| compound | space group | system | theory | S-wave velocity of the polycrystalline material [km s⁻¹] | Debye temperature from elastic wave velocities [K] | measured |
|---|---|---|---|---|---|---|
| monoclinic GeSi | C2/m, #12 | - | r2SCAN | 4.015 | 475.7 | - |
| orthorhombic CuInSe2 | Amm2, #38 | - | MACE-MPA-0 (machine-learned potential) | 1.639 | 186.7 | CuInSe2 (I-42d): transverse speed of sound 1.982 km/s (polycrystal, 295 K, ultrasonic pulse-echo); CuInSe2 (chalcopyrite, I-42d): Debye temperature 218 K |
| In2Al2PSb3 | Pmm2 | - | PBEsol | 2.347 | 252.8 | - |
| layered hexagonal AlN | P63/mmc | started as P63/mmc | PBEsol | 5.934 | 915.5 | AlN (P63mc): transverse speed of sound 6.27 km/s (ceramic, hot pressed, 1% porosity), Debye temperature 966 K (single crystal, from elastic constants, average of measured single-crystal elastic constants) |